Computed values

| Compound | Symmetry | Case | Functional | Remark | Result | expt. |
|---|---|---|---|---|---|---|
| orthorhombic InAl$_{2}$Sb$_{2}$As | #44 | - | PET-OMAD-S (machine-learned potential) | - | atomic volume 28.7 A^3/atom | - |
| hexagonal Mn$_{2}$SbPb | #187 | +1% isotropic strain within the (0001) plane | PET-OMat-S (machine-learned potential) | - | atomic volume 21.9 A^3/atom | - |
| hexagonal titania | #180 | -1% isotropic strain within the (10$\bar{1}$0) plane | optB88-vdW | - | calculated direct gap E$_{g}$,dir 3.486 eV | unstrained TiO2 (anatase, I41/amd): smallest direct gap = 3.5 eV |
| PdCd3 | Pm-3m | -1.5% uniaxial strain along [001] | vdW-DF2 | - | atomic volume 21.1 A^3/atom | - |
| cubic tantalum mononitride | - | - | optB88-vdW | - | calculated VBM–CBM gap 0.00 eV | band gap = 0 eV (NaCl type, a metal, no gap) |
| tetragonal indium monoselenide | #140 | - | GGA-PBEsol | - | formation enthalpy -0.41 eV atom⁻¹ | InSe (R3m): formation enthalpy = -118 kJ/mol (at 298 K) |
| orthorhombic titanium orthosilicate | #65 | - | GW (G0W0@LDA) | - | calculated VBM–CBM gap 2.93 eV | - |
| orthorhombic Ge$_{3}$HfO$_{8}$ | #71 | uniaxial strain ∥ [010]: -1.5% | GLLB-SC | - | effective mass of electrons 0.32 m_0 | - |
| trigonal ordered Ga$_{0.5}$Al$_{0.5}$P | #156 | +2.4% isotropic strain within the (11$\bar{2}$0) plane | GGA-PBE | - | unit-cell parameter a 3.942 Å; unit-cell edge length c 6.543 Å; calculated density 3.047 g cm⁻³; mean NN distance 2.397 Å; min. Al–1NN distance 2.394 Å; maximum distance from Al to its first-shell neighbors 2.437 Å | - |
| CrO3 | Ama2 | +3% uniaxial strain along [100] | r2SCAN+D3(BJ) | - | strain energy per atom 3.622 meV/atom; σ (uniaxial, tension positive) 2.961 GPa | - |
| CdI2-type titanium ditelluride | - | - | rev-vdW-DF2 | - | atomic volume 26.5 A^3/atom | volume = 26.76 Å³/atom (diffraction) |
| rhombohedral MgOsP$_{2}$ | #160 | - | revPBE | - | average DOS within approximately ±0.2 eV of the Fermi level 0.916 states/eV per atom; mean magnitude of the group velocity on the Fermi surface 3.150 10⁵ m/s | - |
| kesterite-type CZGSe | - | - | PET-OMat-S+D3(BJ) (machine-learned potential) | - | C44 38.42 GPa | - |
| hexagonal MoReTe$_{4}$ | #187 | - | rev-vdW-DF2 | - | calculated density 8.586 g cm⁻³; mean NN distance 2.718 Å; unit-cell parameter a 3.594 Å; unit-cell edge length c 13.71 Å; ⟨d⟩ from the Te site to its 3 NNs 2.718 Å | - |
| rhombohedral IrRu$_{3}$ | #166 | - | DFT-LDA | - | average DOS within approximately ±0.2 eV of the Fermi level 1.029 states/eV per atom; mean magnitude of the group velocity on the Fermi surface 6.034 10⁵ m/s | - |
| MoTaAs3 | C2/m | - | PET-MAD-S 1.6 (machine-learned potential) | - | lowest Γ-point phonon frequency excluding acoustic modes (imaginary reported as negative) 85.45 cm^-1 | - |
| orthorhombic FeZn$_{3}$C$_{4}$ | #71 | 8 GPa | GGA-PBE | - | average DOS within approximately ±0.2 eV of the Fermi level 0.303 states/eV per atom | - |
| trigonal Eu$_{4}$HgSnS$_{6}$ | #164 | - | PET-OMat-S (machine-learned potential) | without LO-TO splitting | ω$_{max}$(Γ) 228 cm^-1 | - |
| monoclinic Sc$_{2}$In$_{3}$AlN$_{6}$ | #10 | - | SevenNet-l3i5 (machine-learned potential) | - | formation enthalpy -0.64 eV atom⁻¹ | - |
| orthorhombic ordered AlP$_{0.5}$As$_{0.25}$Sb$_{0.25}$ | #25 | uniaxial [100] strain of +1.5%, laterally clamped | GGA-PBE | doubtful | static dielectric constant 11.8 | - |
| monoclinic ordered SnSe$_{1.25}$S$_{0.75}$ | #8 | - | DFT-LDA | doubtful | effective mass of electrons 0.38 m_0 | - |
| hexagonal zirconium trichloride | #193 | -3.6% isotropic strain within the (10$\bar{1}$0) plane | DFT-LDA | - | atomic volume 22.6 A^3/atom | unstrained ZrCl3 (C2/m): volume = 40.84 Å³/atom (diffraction) |
| CrNbS4 | P-6m2 | +2.4% biaxial strain in the (0001) plane | r2SCAN+rVV10 | doubtful | calculated VBM–CBM gap 0.00 eV | - |
| orthorhombic ordered Zr$_{0.5}$Ti$_{0.5}$Si | #26 | +1.2% isotropic strain within the (001) plane | SevenNet-l3i5 (machine-learned potential) | - | atomic volume 16.8 A^3/atom | - |